Compound  Symmetry  Theory  Result  experimental value
monoclinic Li₂In₂GeS₆  Cc, No. 9  HSE06+D3  computed smallest direct band-gap energy E_g,dir 3.05 eV  optical gap = 3.45 eV (at an unstated temperature)
wurtzite zinc monoxide  -  PBEsol  c33 216 GPa; c44 36.2 GPa; c66 39.9 GPa  C33 = 210.9 GPa (single crystal), C44 = 42.47 GPa (hexagonal, single crystal, 298 K), C66 = 44.29 GPa (wurtzite)